Hf2Ge [I4/mcm], (001) in-plane biaxial strain of -2%; hybrid DFT (HSE06); volume: 18.9 Å^3/atom
Sr3AsP [Pmmn]; DFT (LDA); volume: 30.3 Å^3/atom
In4NAs3 [Amm2]; DFT-PBEsol; volume: 24.5 Å^3/atom
Y2NiAuC [P4/mmm]; optB86b-vdW; volume: 18.0 Å^3/atom
MoNi5 [Cmmm]; hybrid DFT (HSE06); volume: 11.2 Å^3/atom
beta-Li3Sb; TM; volume: 16.7 Å^3/atom [observed: volume 17.75 Å³/atom (diffraction)]
TaNb3Ga4 [Cm]; PET-MAD-S 1.6 (machine-learned potential); volume: 16.5 Å^3/atom
Ag2AlBS4 [I-4], (001) in-plane biaxial strain of +0.75%; DFT-PBEsol; volume: 18.2 Å^3/atom
Ba2Ag3Ga [Pmm2]; hybrid DFT (HSE06); volume: 30.1 Å^3/atom
CuSiP2 [I-42d]; hybrid DFT (HSE06); volume: 17.9 Å^3/atom
TaAs [I41md], +1% axial strain in the [001] direction; AM05; volume: 17.1 Å^3/atom
AcScTeO6 [P312], -1% axial strain in the [0001] direction; PBEsol+D3(BJ); volume: 14.3 Å^3/atom
WMoSi4 [P4/nmm]; HSE03; volume: 13.3 Å^3/atom
Rb4SSe [P4/mmm], (001) in-plane biaxial strain of +1%; vdW-DF-cx; volume: 40.7 Å^3/atom
La2Pt2IBr [C2/m]; vdW-DF3-opt1; volume: 30.7 Å^3/atom
LaCoCd5 [P4/mmm]; DFT (r2SCAN) (remark: doubtful: the run may have ended in a false, metastable or unconverged electronic or spin state); volume: 23.7 Å^3/atom
RuAu3 [Cmmm]; vdW-DF2; volume: 19.2 Å^3/atom
Ag2HgGeSe2Te2 [Fmm2], +3% uniaxial strain along [100]; r2SCAN+D3(BJ)-ATM; volume: 29.2 Å^3/atom
SnGe [P-6m2]; DFT (r2SCAN); volume: 28.8 Å^3/atom
Pb3MgSe2Te2 [R3m], (10-10) in-plane biaxial strain of -1%; DFT (r2SCAN); volume: 29.6 Å^3/atom
Li7O2Cl3 [I4/mmm]; DFT (r2SCAN); volume: 12.5 Å^3/atom
CoAuBi3 [P21/m], (001) in-plane biaxial strain of +2%; DFT-PBEsol; volume: 24.3 Å^3/atom
CoB [I41/amd]; DFT (LDA); volume: 7.4 Å^3/atom [observed: CoB (Pnma): volume 7.86 Å³/atom (diffraction)]
L12 CrNi3; HSE12s (remark: doubtful: the cell isn't fully relaxed); volume: 13.7 Å^3/atom
Ru5Ga [Cmmm]; hybrid DFT (HSE06); volume: 13.6 Å^3/atom
In [Cmcm]; DFT-PBEsol; volume: 25.8 Å^3/atom [observed: In (I4/mmm): volume 25.49 Å³/atom (diffraction)]
Zr2S [P63/mmc]; DFT (r2SCAN); volume: 20.4 Å^3/atom
LiCl [P63/mmc]; mBEEF; volume: 19.3 Å^3/atom [observed: LiCl (Fm-3m): volume 17.00 Å³/atom (diffraction)]
Mg4TaNbN6 [Cm]; DFT-PBEsol; volume: 13.1 Å^3/atom
Rb2CdF2I2 [I4/mmm], (001) in-plane biaxial strain of -1.5%; rev-vdW-DF2; volume: 28.3 Å^3/atom
AlB5N6 [P3m1], external pressure of 2.5 GPa; r2SCAN-L; volume: 6.6 Å^3/atom
stibnite Sb2S3 [Pnma]; r2SCAN+rVV10; volume: 24.7 Å^3/atom [observed: volume 24.38 Å³/atom (293 K, diffraction)]